Pt3B (Cm) by r²SCAN -> theoretical energy gap 0.00 eV
coesite (SiO2) by HSE06 -> theoretical minimum direct energy gap 7.99 eV [experiment: SiO2 (P42/mnm): optical gap = 8.75 eV (single crystal, 290 K, optical absorption threshold)]
TlLa3O6 (#206) by r²SCAN -> magnetic moment per atom 0.00 μB/atom
La3Bi5O12 (#199) by r2SCAN+U -> V/N 17.7 Å3/atom
ordered MgIn0.75Al1.25S4 (#2) by r2SCAN+rVV10 -> magnetic moment per atom 0.00 μB/atom
Sc5Ti3N8 (01-12) (#166) by the study of adsorption in HSE06+D4 (starting from r2SCAN's structures) (remark: on one of two sides that nearly tie) -> O adsorption energy (HSE06+D4) 0.12 eV
WSi (103) (#129) by r²SCAN -> surface formation energy 2.76 J/m²
AcNi2As2 (P4/nmm), (102) surface, no spin by r²SCAN -> vacuum work function 3.65 eV
Pd5ZnAl5 (#156) by r²SCAN -> density 7.39 g/cm³, energy above the convex hull of competing phases 62 meV per atom, cohesive energy of the solid 4.41 eV atom⁻¹, total density of states (TDOS) at EF 0.37 per eV per atom
RhTe (10-11) (#194) by r2SCAN+rVV10 -> surface formation energy 0.65 J/m²
Rb3NbO4 (#62) by r²SCAN -> magnetic moment per atom 0.00 μB/atom
CaPdAlSi2 (I-4m2) by r²SCAN -> V/N 17.5 Å3/atom
Zr6ZnSb2 (P-62m), (10-10) surface by r²SCAN -> vacuum work function 3.69 eV
LaDyAl2O6 (#31) by HSE06 (remark: 4f levels left out) -> theoretical energy gap 6.29 eV
NiPd3S4 (#84) by r²SCAN -> bulk modulus B 125 GPa
LuSiO2N (C2/c) by PBEsol, at the ground state's structure -> estimated depth of the Ce³⁺ 5d level below the conduction band edge 0.53 eV
Ti12O23(O2) (#8) by r²SCAN -> heat of formation -3.20 eV atom⁻¹
Re3Ir4 (#176) by r²SCAN -> density 22.03 g/cm³, energy above the convex hull of competing phases 50 meV per atom, cohesive energy of the solid 7.54 eV atom⁻¹, total density of states (TDOS) at EF 0.72 per eV per atom
Al2Ge5O13 (#2) by r²SCAN -> r2SCAN-calculated ε_inf 3.73
Y4ScSi3 (#140) by r²SCAN -> theoretical energy gap 0.00 eV
ordered CdSe0.5S0.5 (#166) by r2SCAN+rVV10 -> bulk modulus B 80 GPa
LiCdGaO3 (R-3m) by HSE06 -> theoretical energy gap 3.05 eV
LaMgNF2 (#123) by r²SCAN -> bulk modulus B 119 GPa
LiCuO2 (#12) by r2SCAN+U+rVV10 -> shear modulus G 53 GPa, E 134 GPa
NiAs-type PtBi (10-10) by r²SCAN -> r2SCAN molecular adsorption energy of H2S -0.22 eV
HgIn15O24 (P1) by r²SCAN -> shear modulus G 61 GPa, E 162 GPa
Bi2Cd3O6 (#2) by r²SCAN -> density 7.85 g/cm³, cohesive energy of the solid 3.41 eV atom⁻¹
Pt6Sn5 (#15) by r²SCAN -> bulk modulus B 150 GPa
CuAlTe2 (#33) by r2SCAN+rVV10 -> magnetic moment per atom 0.00 μB/atom
InBAs2 (#122), neutral In vacancy by r2SCAN+rVV10 -> net magnetic moment of the vacancy supercell relative to the pristine supercell 0.00 μB
Ca4ZnSi3 (#44) by r²SCAN -> shear modulus G 36 GPa, E 87 GPa
LiGaS2 (#122), substitutional Zn impurity at the Ga site by the study of a defect (r2SCAN+rVV10, against HSE06's band edges, with one trapped carrier's self-interaction removed) -> ΔEf of the defect at midgap under optimal growth conditions for its formation -0.10 eV